First-principles data

## monoclinic HfZrGe2O8 (C2/m, No. 12)
PBEsol+U results
calculated band gap: 1.26 eV

## orthorhombic NbVReMoB4 (Amm2, No. 38), +1% biaxial strain in the (100) plane
DFT-r2SCAN results
longest distance from Re to its first shell of neighbours: 2.461 Å
strain normal to the (100) plane: -0.645 %

## cubic KTaO3 (Pm-3m, No. 221), started as Pm-3m
DFT-PBEsol results
Poisson's ratio (Hill average): 0.239
longitudinal speed of sound in a polycrystal: 7.325 km/s
transverse speed of sound in a polycrystal: 4.290 km/s
elastic Debye temperature: 607.0 K
experimental value: Poisson's ratio 0.27, Debye temperature 594 K (cubic perovskite, from elastic constants)

## cubic AsCu3 (Pm-3m, No. 221)
DFT-HSE06 results
remark: doubtful
mean Fermi velocity: 11.73 10⁵ m/s

## cubic Fe2Al3Si (Fd-3m, No. 227)
DFT-r2SCAN results
formation energy: -0.25 eV/atom

## monoclinic CdGaSiN3 (Cc, No. 9)
AM05 results
calculated smallest direct gap: 2.422 eV

## Bi2O2Se (I4/mmm), +1.5% shear strain between [001] and [100]
DFT-HSE06 results
remark: doubtful
hole mass (harmonic mean over directions): 0.459 m_e
experimental value: unstrained Bi2O2Se (I4/mmm): hole mass 0.3 m_e (single crystal, transverse, ARPES)

## tetragonal Ni4BSi (P4/mmm, No. 123)
PET-OMat-S (machine-learned potential) results
elastic constant C44: 40.22 GPa
Poisson's ratio (Hill average): 0.357
longitudinal speed of sound in a polycrystal: 6.303 km/s
transverse speed of sound in a polycrystal: 2.972 km/s
elastic Debye temperature: 448.7 K

## orthorhombic NbVPt14 (Imm2, No. 44)
SevenNet-0 (machine-learned potential) results
volume: 15.7 Å³/atom

## Rb2LaSbTe3S (Pm)
DFT-r2SCAN results
density: 4.657 g/cm³
mean distance to the nearest neighbour: 3.057 Å
lattice constant a: 8.075 Å
lattice constant b: 4.479 Å
lattice constant c: 8.776 Å
β of the conventional cell: 108.1 °

## tetragonal CTe2 (P42/mnm, No. 136)
HSE12 results
remark: doubtful
electron effective mass: 0.72 m_e

## orthorhombic Mn2N (Pnnm, No. 58)
DFT-HSE06 results
calculated band gap: 0.00 eV

## Hf2RhHg3 (P4mm)
MS2 results
reflectance at 589 nm: 51.42 %
refractive index at 589 nm: 3.366
extinction coefficient at 589 nm: 2.941
refractive index at 193 nm: 1.114
extinction coefficient at 193 nm: 1.978

## Cd4HgO5 (C2/m), +2.4% biaxial strain in the (001) plane
DFT-r2SCAN results
volume: 13.7 Å³/atom

## wolframite-type NiMoO4 (P2/c, No. 13), +0.8% uniaxial strain along [010]
DFT-HSE06 results
volume: 10.6 Å³/atom

## orthorhombic GeSi7C2 (Imm2, No. 44), +0.75% shear strain between [010] and [001]
DFT-PBEsol results
calculated band gap: 0.00 eV

## C6H6Ga2F2O4 (P-1)
HSE06+D3 results
calculated band gap: 4.59 eV

## orthorhombic InAl3N2P2 (Cmm2, No. 35)
BLYP results
remark: doubtful: it includes the strain energy of another functional's geometry
formation energy: -0.69 eV/atom

## rhombohedral TiV3C3 (R3m, No. 160), -1.5% biaxial strain in the (0001) plane
r²SCAN+rVV10 results
density of states within about 0.2 eV of the Fermi level: 0.654 states/eV per atom

## rhombohedral In3Al4P4As3 (R3m, No. 160), at 4.5 GPa
DFT-PBEsol results
electron effective mass: 0.34 m_e

## RbLaSe2 (R-3m)
GW (G0W0 from PBEsol) results
calculated smallest direct gap: 3.612 eV

## rhombohedral Y2CoCuO6 (R-3, No. 148)
DFT-r2SCAN results
magnetic moment: 0.07 μB/atom

## low-temperature orthorhombic La2CuO4, +1.5% uniaxial strain along [010]
DFT-r2SCAN results
density of states within about 0.4 eV of the Fermi level: 0.136 states/eV per atom
energy relative to the unstrained cell: 1.687 meV/atom
uniaxial stress, positive in tension: 2.812 GPa

## cubic CaSnF6 (Fm-3m, No. 225)
DFT-HSE06 results
calculated band gap: 8.01 eV

## rhombohedral SrBi2PbO6 (R3, No. 146)
SCAN results
formation energy: -1.56 eV/atom

## orthorhombic TiMoNi2Al4 (Pmm2, No. 25)
DFT-PBEsol results
density of states within about 0.2 eV of the Fermi level: 0.629 states/eV per atom

## orthorhombic ScGa (Pnma, No. 62)
DFT-PBEsol results
density of states within about 0.2 eV of the Fermi level: 0.818 states/eV per atom
shear modulus (Hill average): 52.87 GPa
Young's modulus (Hill average): 131.5 GPa
Poisson's ratio (Hill average): 0.243
longitudinal speed of sound in a polycrystal: 5.625 km/s
transverse speed of sound in a polycrystal: 3.277 km/s

## rhombohedral YRu12B6 (R-3m, No. 166)
DFT-HSE06 results
density of states within about 0.4 eV of the Fermi level: 0.494 states/eV per atom

## Ag8CuSn3 (P3m1)
HSE06+D3(BJ) results
calculated band gap: 0.00 eV

## rhombohedral Ge3Si3N8 (R3, No. 146), +1.5% uniaxial strain along [0001]
DFT-HSE06 results
mean transverse strain: -0.282 %

## monoclinic TaNb4MoC3 (Cm, No. 8)
optB88-vdW results
remark: doubtful: it includes the strain energy of another functional's geometry
formation energy: -0.51 eV/atom

## monoclinic C8H10N2 (P21/c, No. 14), at 6 GPa
rVV10 results
remark: doubtful: the cell isn't fully relaxed
volume: 7.0 Å³/atom
experimental value: C8H10N2 (P21/c) at ambient pressure: volume 9.35 Å³/atom (295 K, diffraction)